HSE12+SOC predicts that a 2D sheet of NbSeTi (space group P4/nmm) (2-layer stack) has a computed band gap of 0.00 eV.

HSE06 gives the (001) surface of CsTl2NbTe4 (space group I-42m) (13.5 Å film) a computed band gap of 2.38 eV.

HSE06 gives the AlPd<sub>2</sub>Sr (10-10) surface (space group R-3m) (10.0 Å thick) a computed band gap of 0.00 eV.

HSE06 gives stishovite (SiO2) (space group P42/mnm) a computed band gap of 7.77 eV. Measurements on it find an optical gap of 8.75 eV (single crystal, 290 K, optical absorption threshold).

HSE06 predicts that the (100) surface of Na2CdGeO4 (space group I-4) (10.3 Å film) has a computed band gap of 3.30 eV.

HSE06 predicts that In<sub>2</sub>Ni (space group Fm-3m) has a computed band gap of 0.00 eV.

r2SCAN gives the CuHfPd<sub>2</sub> (100) surface (space group Pmmn) (9.1 Å thick) a computed band gap of 0.00 eV.

r2SCAN predicts that AlGeMn (space group Pnma) has a computed band gap of 0.69 eV. Measurements on AlGeMn (P4/nmm) find a band gap of 0 eV (metallic, no gap).

r2SCAN-L gives a (010)-oriented slab of AlGa<sub>2</sub>Mg<sub>3</sub> (approximately 7 Å in thickness, {001}-oriented with respect to the parent tetragonal axes) a computed band gap of 0.00 eV.

PBEsol gives the Cs<sub>2</sub>PbSn<sub>2</sub>Te<sub>4</sub> (010) surface (space group C2/m) (6.6 Å thick) a computed band gap of 0.92 eV.

r2SCAN+D3(BJ) predicts that the Cd<sub>2</sub>HgSe<sub>2</sub>Te (11-20) surface (space group P3m1) (6.6 Å thick) has a computed band gap of 1.55 eV.

HSE06 predicts that the S<sub>2</sub>Y (001) surface (space group P2<sub>1</sub>/c) (7.7 Å thick) has a computed band gap of 2.96 eV.

HSE06@PBE predicts that In2AlAs3 (space group Imm2) has a computed band gap of 1.00 eV.

HISS gives HfMn<sub>2</sub>Ti<sub>3</sub> (space group P4/mmm) a computed band gap of 0.00 eV.

PBEsol predicts that the (100) surface of YAsO (space group Imm2) (7.8 Å film) has a computed band gap of 0.00 eV.

HSE06 gives the Al<sub>2</sub>MgZn<sub>2</sub> (100) surface (space group I4/mmm) (9.7 Å thick) a computed band gap of 0.00 eV.

HSE06 predicts that the AsBaPd (11-20) surface (space group P-6m2) (4.3 Å thick) has a computed band gap of 0.00 eV.

PBEsol+D3(BJ) gives a 2D sheet of Ga<sub>6</sub>In<sub>2</sub>SSe<sub>7</sub> (space group Cm) (1 monolayer) a computed band gap of 1.71 eV.

r2SCAN gives the Ag<sub>2</sub>Ca<sub>3</sub>Zn (110) surface (space group P4/mmm) (10.2 Å thick) a computed band gap of 0.00 eV.

HSE06 gives the Ag<sub>2</sub>AsS<sub>3</sub> (010) surface (space group Imm2) (11.4 Å thick) a computed band gap of 0.00 eV.

HSE12s predicts that the (100) surface of CsSrCl3 (space group P4/mbm) (15.5 Å film) has a computed band gap of 6.02 eV.

PBEsol+D3(BJ) predicts that the Al<sub>3</sub>Ga<sub>2</sub>P<sub>5</sub> (100) surface (space group C2) (4.3 Å thick) has a computed band gap of 1.06 eV.

HSE06 predicts that B<sub>4</sub>ReU (space group Cmmm) has a computed band gap of 0.00 eV.

HSE06 gives the (100) surface of InAl2As3 (space group Pmn21) (6.2 Å film) a computed band gap of 1.06 eV.